Calculated properties

When HfZrN2 (space group P-6m2) (+1% uniaxial strain along [1-100]) is calculated with PET-OMAD-S (machine-learned potential), the volume is 11.6 Å³ per atom.

When trigonal Cd1 Mg1 S1 Se1 (space group P3m1) (+1% biaxial strain in the (11-20) plane) is calculated with DFT (PBEsol), the mean electron effective mass is 0.16 electron masses.

When rhombohedral As1 Br1 Mg2 (space group R3m) (on the lattice of Mg2AsCl) is calculated with PBEsol+SOC (remark: doubtful: the gap is so narrow that the bands may be crossed or inverted), the calculated band gap is 0.02 eV.

When Au2Cu (space group P-3m1) (+1.5% biaxial strain in the (0001) plane) is calculated with DFT (PBE), the density of states within about 0.2 eV of the Fermi level is 0.292 states/eV per atom, the mean Fermi velocity is 11.21 10⁵ m/s and the energy relative to the unstrained cell is 3.653 meV/atom.

When hexagonal Mo1 N2 Nb1 (space group P-6m2) (-1.6% uniaxial strain along [0001]) is calculated with PET-OMat-S (machine-learned potential), the energy relative to the unstrained cell is 3.495 meV/atom and the uniaxial stress, positive in tension is -6.744 GPa.

We ran DFT (PBEsol) on a 2D form of ordered GeS<sub>0.5</sub>Se<sub>0.5</sub> (+1% biaxial strain in its plane) and found that its electron affinity is 3.43 eV.

When Y<sub>2</sub>Hf<sub>2</sub>O<sub>7</sub> pyrochlore is calculated with DFT (PBEsol), the volume is 12.7 Å³ per atom.

When orthorhombic Ba1 O6 Sr1 Ti1 Zr1 (space group Pmmm) (at 6 GPa) is calculated with DFT (PBE), the volume is 13.3 Å³ per atom.

When hexagonal Bi2 Ga1 In1 O6 (space group P-6m2) is calculated with hybrid DFT (HSE06), the calculated band gap is 2.35 eV.

We ran DFT (PBE) on antiperovskite Ni<sub>2</sub>Fe<sub>2</sub>N (space group P4/mmm) and found that its density of states within about 0.2 eV of the Fermi level is 0.963 states/eV per atom, its spin polarisation near the Fermi level is -59.48 % and its largest spin moment on one atom is 2.387 μB.

When trigonal Bi2 Ca1 Mg2 (space group P-3m1) is calculated with WC, the hole mass (harmonic mean over directions) is 0.094 m_e. Measurements on it find a hole mass of 0.46 m_e (single crystal, density-of-states mass from room-temperature Seebeck and Hall data).

When tetragonal C2 Fe3 Ru3 Sc2 (space group P-4m2) is calculated with PET-OMat-S (machine-learned potential), the volume is 12.5 Å³ per atom.

We ran DFT-LDA on orthorhombic O12 Re3 W1 (space group Pmm2) (+1.6% uniaxial strain along [100]) (remark: doubtful) and found that its density of states within about 0.4 eV of the Fermi level is 0.360 states/eV per atom.

When marcasite-type NiSb<sub>2</sub> (+2.4% biaxial strain in the (001) plane, other dimensions held) is calculated with DFT (PBE), the density of states within about 0.2 eV of the Fermi level is 0.473 states/eV per atom and the mean in-plane stress, positive in tension is 4.367 GPa.

We ran DFT-LDA on tetragonal Br2 Cs2 F4 Zr1 (space group P4/mmm) (+2% uniaxial strain along [001], other dimensions held) (remark: doubtful: it includes the strain energy of another functional's geometry) and found that its energy relative to the unstrained cell is 5.702 meV/atom.

When hexagonal Au1 Mg3 (space group P6<sub>3</sub>/mmc) (-0.8% biaxial strain in the (0001) plane) is calculated with DFT (PBE), the volume is 20.2 Å³ per atom. In experiments on unstrained Au1 Mg3 (P63/mmc), the volume is 19.72 Å³/atom (diffraction).

When orthorhombic Co1 Fe1 Si4 (space group Imma) is calculated with MACE-MPA-0 (machine-learned potential), the formation energy is -0.39 eV per atom.

We ran PBEsol+SOC on purple plague (Al2Au) (space group Fm-3m) and found that its density of states within about 0.2 eV of the Fermi level is 0.290 states/eV per atom and its mean Fermi velocity is 10.44 10⁵ m/s.

When orthorhombic ordered W<sub>0.25</sub>Mo<sub>0.75</sub>S<sub>2</sub> (space group Cmcm) is calculated with GFN1-xTB (tight binding) (remark: doubtful: it relaxed to a cell whose proportions differ from the given one's by over 8%), the hole mass (harmonic mean over directions) is 0.914 m_e, the shear modulus (Hill average) is 27.81 GPa, the Young's modulus (Hill average) is 71.49 GPa, the highest zone-centre vibration of the computed cell is 421.7 cm⁻¹, the energy relative to the Pmm2 order is -0.256 meV/atom and the Poisson's ratio (Hill average) is 0.285.

When monoclinic ordered Rb<sub>0.5</sub>Li<sub>0.5</sub>F (space group C2/c) (-1% uniaxial strain along [100]) is calculated with DFT (PBEsol), the lattice constant a is 5.729 Å, the lattice constant b is 11.14 Å, the lattice constant c is 7.808 Å, the density is 3.499 g/cm³, the mean distance to the nearest neighbour is 2.066 Å and the shortest distance from Li to its first shell of neighbours is 1.798 Å. Measurements on Rb0.5Li0.5F (C2/c) find a = 5.83, b = 11.16, c = 7.86 Å (diffraction, on the paper's own axes).

When SnSi3 (space group Fmm2) (on the lattice of GeSi3) is calculated with DFT (PBE), the mean distance to the nearest neighbour is 2.348 Å and the mean distance from the Sn site to its 4 nearest neighbours is 2.511 Å.

We ran DFT (r2SCAN) on orthorhombic Ba2 O6 Pb1 Sn1 (space group Cmmm) (on the lattice of Ba2SnTiO6) and found that its mean distance to the nearest neighbour is 2.188 Å and its mean distance from the Pb site to its 4 nearest neighbours is 2.054 Å.

We ran DFT (PBE) on Zn5C2Te (space group P-62m) (-3% biaxial strain in the (0001) plane) and found that its volume is 16.2 Å³ per atom.

We ran DFT (PBE) on rhombohedral Co1 Fe3 Li4 O8 (space group R-3m) (+1% uniaxial strain along [0001]) and found that its net magnetic moment is 0.84 μB per atom.